DFT results

Ga2TeS (P4/mmm), at 4 GPa by PBEsol => a 3.850 angstrom, lattice parameter c 5.432 angstrom, crystallographic density Dx 6.169 g/cm³, mean distance to the closest neighbouring atom 2.716 angstrom, d_min(Ga–first shell) 2.716 angstrom, distance from Ga to its farthest first-shell neighbor 2.722 angstrom
rhombohedral CuInI4 (R-3m) by PBE+D3(BJ) => D(E) averaged from about 0.4 eV below to about 0.4 eV above EF 0.772 states/eV per atom
cubic CSiO4 (F-43m) by PBE => volume per atom 13.6 Å³ per atom
monoclinic Mg3GeO4 (Cm) by PBE0@PBE => calculated minimum vertical band gap 4.397 eV
tetragonal SrTiO3 (P4mm) by GW (G₀W₀@LDA) => calculated minimum vertical band gap 3.914 eV; vs experiment: SrTiO3 (Pm-3m): smallest direct gap 3.74 eV (photoelectrolysis quantum efficiency)
tetragonal CuCdS2 (P-4m2) by PET-OMat-S (machine-learned potential) => volume per atom 21.6 Å³ per atom
hexagonal ZrN (P6_3/mmc) by PET-OMat-S (machine-learned potential) => elastic modulus C44 112.6 GPa, Poisson's ratio (Voigt–Reuss–Hill average) 0.249, isotropic aggregate VP 7.602 km s⁻¹, polycrystalline transverse sound velocity 4.394 km s⁻¹, Debye temperature derived from elastic moduli 631.7 K; vs experiment: ZrN (Fm-3m): Poisson's ratio 0.26, Debye temperature 515 K (calorimetric, heat capacity)
CsGeBrI2 (P4/mmm) by rev-vdW-DF2 => Debye temperature derived from elastic moduli 162.3 K
Pb5SnS3Se3 (Cm) by PET-MAD-S 1.6 (machine-learned potential) => softest optical mode frequency at q = 0 (negative if unstable) 13.77 1/cm
PbGeS2 (Pmc21) by optB88-vdW => effective mass of electrons 0.61 m_0
SrCaZr2O6 (P4/mmm) by rigid-ion Morse (force field) => bulk modulus B0 184 GPa
rhombohedral In2GaAlO6 (R3), +3% (0001) biaxial strain by RPBE => hole eff. mass (directional harmonic avg.) 1.870 m_0, strain energy per atom 21.48 meV per atom, average in-plane normal stress (+ tensile, − compressive) 9.839 GPa